DFT results

r2SCAN predicts that sulvanite-type Cu3TaSe4 (space group #215) has a lattice parameter a of 5.667 Å. In the lab, Cu3TaSe4 (P-43m) shows a = 5.664 Å (powder).
SevenNet-l3i5 (machine-learned potential) gives BaSrTiSnO6 (space group I-4) a bulk elastic modulus of 151 GPa.
LDA gives a neutral As vacancy (V_{As}) (site 1 of 3) in Al5PSbAs3 (space group #1) (30-atom cell) (remark: doubtful: the moment doesn't fit the electron count, so bands are partly filled on this k-mesh) a total magnetization of the cell of 0.666 μ_B and a highest spin moment of any atom of 0.123 μ_B.
r2SCAN predicts that HfTiN2 (space group #123) has a DOS near EF (about ±0.4 eV) of 0.403 states/eV per atom.
PBEsol predicts that a neutral Ge vacancy (V_{Ge}) in Ge3Si3N8 (space group #174) (42-atom cell) has a mean radial displacement of the defect's first coordination shell (positive outward) of 0.032 Å and a largest displacement of a host atom of 0.226 Å.
rSCAN gives the (110) ScInN2 surface (space group #123) (9.1 Å film) a VBM depth below vacuum of 3.96 eV.
PW91 predicts that sodalite-type Ca4Al6O13 has a theoretical band gap of 4.10 eV.
r2SCAN gives SnGeSi5C5 (space group Cm) a V/N of 16.8 Å³ per atom.
PBEsol predicts that In2GaAl3SbAs5 (space group #8) has an effective mass of electrons of 0.05 m_0.
LDA predicts that the (110) surface of CoNiIn2 (space group P4/mmm) (4.3 Å film) has a total magnetic moment per atom of 0.20 μ_B/atom.
r2SCAN predicts that the (100) NaFeAs surface (space group #129) (5.9 Å film) (remark: doubtful) has a vacuum work function of 3.13 eV. When NaFeAs (P4/nmm) is measured, the work function is 2.45 eV (on the (001) face, by laser photoemission, on a cleaved crystal).
PBEsol gives a neutral Hf vacancy (site 1 of 2) in Hf3ZrO8 (space group I-42m) (24-atom cell, from the pure elements) (remark: doubtful: the cell may not be fully relaxed) a formation enthalpy of 17.07 eV.
TPSS predicts that a sheet of BiSbSe2Te (space group R-3m) (3 layers) has a conduction band minimum below the vacuum level of 4.76 eV.
LDA gives a sheet of 1T-PtSe2 (space group P-3m1) (1 layer) (remark: doubtful: it includes the strain energy of another functional's geometry) an enthalpy of formation of -0.31 eV/atom.
LAK predicts that neutral Pb on the Si site (Pb_{Si}) (site 4 of 4) in PbSi4C5 (space group #160) (30-atom cell, from the pure elements) (remark: doubtful: it includes the strain energy of another functional's geometry) has a formation enthalpy of 4.11 eV.
LDA (VWN) gives the (0001) Au3Mg2 surface (space group #164) (11.2 Å film) (remark: doubtful: it includes the strain energy of another functional's geometry) a surface energy γ of 0.83 J/m^2.
r2SCAN gives a (010) film of PtNiSi2 (about 12 Å thick (on the ordered crystal's own axes), with Co for the outermost Pt) a theoretical band gap of 0.00 eV.
PBEsol predicts that InAlN2 (space group #156) has a V/N of 12.9 Å³ per atom.
revTPSS gives a Cd atom occupying a Li lattice site (Cd_{Li}) in LiAg2 (space group #164) (1 in 9) (remark: doubtful: it includes the strain energy of another functional's geometry) a ΔE_sub of -0.15 eV.
revPBE+D3(BJ) predicts that a neutral Zn vacancy (V_{Zn}) in ZnGeN2 (space group #160) (under -0.8% of biaxial strain in the (0001) plane (on the ordered crystal's own axes), 28-atom cell) (remark: doubtful) has a total magnetization of the cell of 0.222 μ_B and a highest spin moment of any atom of 0.071 μ_B.
PBE+D3(BJ) gives a freestanding sheet of TiSSe (space group #164) (2 layers) a theoretical band gap of 0.33 eV.
HSE06@PBE predicts that neutral In on the Al site (In_{Al}) (site 1 of 2) in InGaAl2O6 (space group #146) (40-atom cell) has a theoretical widest DOS gap near the Fermi level EF of 4.465 eV and a theoretical energy gap between occupied and unoccupied states of 4.465 eV.
PBE predicts that a neutral Si vacancy (V_{Si}) (site 1 of 8) in SiGe (space group #4) (32-atom cell) has a theoretical energy gap between occupied and unoccupied states of 0.000 eV.
PBEsol gives a thin (10-10)-oriented layer of ZnTe (about 11 Å thick, with S for the outermost Te) a mean nearest-neighbour distance of 2.445 Å, a height difference Δz between the highest and lowest atoms of 8.026 Å and a substituent–host NN distance in the slab of 2.218 Å.
LDA gives the (110) surface of TaC (space group F-43m) (6.7 Å film) a conduction band minimum below the vacuum level of 4.44 eV.
rVV10 predicts that Hf3Ge2 (space group P4/mbm) (remark: doubtful: it includes the strain energy of another functional's geometry) has an enthalpy of formation of -0.55 eV/atom.
PBE gives the (010) HfVO4 surface (space group #65) (6.7 Å film) a vacuum work function of 5.15 eV.
PBE predicts that the (10-10) surface of anti-CdI2-type Ti2O (space group P-3m1) (7.7 Å film) has a surface energy γ of 2.59 J/m^2.
revPBE predicts that SrFe2O3 (space group #65) has a DOS near EF (about ±0.2 eV) of 0.740 states/eV per atom, a spin polarisation in the vicinity of the Fermi level of -54.84 % and a highest spin moment of any atom of 2.869 μ_B.
AM05 gives AuCu3-type LaSn3 a DOS near EF (about ±0.4 eV) of 0.556 states/eV per atom.
PBE gives the (100) Co2Si-type Ni2Ge surface (7.7 Å film) a vacuum work function of 4.62 eV.
PBE gives a vanadium atom occupying a W lattice site in C11b WSi2 (under -2.4% of biaxial strain in the (001) plane, 1 in 9) a lattice parameter a of 3.152 Å, a unit cell dimension c of 7.925 Å, a mean dopant-site bond length (CN = 10) of 2.569 Å and a relative change in mean atomic volume of -0.152 %.